Calculated properties

Within r2SCAN, KAlF4 in P-62m is found to have a mean atomic volume of 13.7 Å3/atom. In experiments on KAlF4 (P4/mbm), the volume is 13.04 Å³/atom (diffraction).
CeIr2Al in R-3m was studied in r2SCAN, where its mean atomic volume equals 17.6 Å3/atom.
Tm3ScTe6 in C2/m was studied in r2SCAN, where its mean atomic volume equals 32.6 Å3/atom.
CsAsO3 in Cmc2_1 was studied in r2SCAN, where its mean atomic volume equals 21.8 Å3/atom.
LaAcTe in I4/mmm was studied in r²SCAN+rVV10, where its mean atomic volume equals 34.1 Å3/atom.
Within r2SCAN, LaSiAsO6 in P312 is found to have a mean atomic volume of 11.7 Å3/atom.
YAuC in P6_3/mmc was studied in r2SCAN, where its mean atomic volume equals 16.5 Å3/atom.
Within PBEsol, ReSn2P2 in P-6m2 is found to have a mean atomic volume of 20.5 Å3/atom.
Mg2PdAg in Fm-3m was studied in PBEsol, where its mean atomic volume equals 16.6 Å3/atom.
Within r2SCAN, Na5PbSb in P4/mmm is found to have a mean atomic volume of 29.8 Å3/atom.
TiRhAu2 in Pmmn was studied in r2SCAN, where its mean atomic volume equals 15.8 Å3/atom.
Y2TiAl3 in R-3m was studied in r2SCAN, where its mean atomic volume equals 21.0 Å3/atom.
Within r2SCAN, Sc3Ru2In in P4/mmm is found to have a mean atomic volume of 18.3 Å3/atom.
half-Heusler MgCuSn was studied in r2SCAN, where its mean atomic volume equals 21.4 Å3/atom. As measured, it has a volume of 20.09 Å³/atom (diffraction).
Within optB86b-vdW, Hg3BeF4 in I-4 is found to have a mean atomic volume of 19.8 Å3/atom.
PbSn in P4/mmm was studied in r²SCAN+rVV10, where its mean atomic volume equals 28.8 Å3/atom.
Within r²SCAN+rVV10, K3Tl3Pb2 in R-3m is found to have a mean atomic volume of 35.1 Å3/atom.
BiAlCl6 in R-3 was studied in r²SCAN+rVV10, where its mean atomic volume equals 23.9 Å3/atom. Measurements on BiAlCl6 (P21/c) find a volume of 29.79 Å³/atom (diffraction).
Within r²SCAN+rVV10, MnH3AsO6 in P6_3 is found to have a mean atomic volume of 8.8 Å3/atom.
Ca3Pd2H7 in I4/mmm was studied in PBEsol, where its mean atomic volume equals 11.3 Å3/atom.
Ta3W2NiSi3 in Amm2 was studied in PBE, where its mean atomic volume equals 14.9 Å3/atom.
Within r2SCAN, KAgSe in P6_3/mmc is found to have a mean atomic volume of 27.3 Å3/atom. Experiment gives KAgSe (P4/nmm) a volume of 25.84 Å³/atom (diffraction).
Within r²SCAN+rVV10, Na6H2TeS in Fm-3m is found to have a mean atomic volume of 18.8 Å3/atom.
Within r²SCAN+rVV10, KLaHgSe3 in R3m is found to have a mean atomic volume of 30.9 Å3/atom.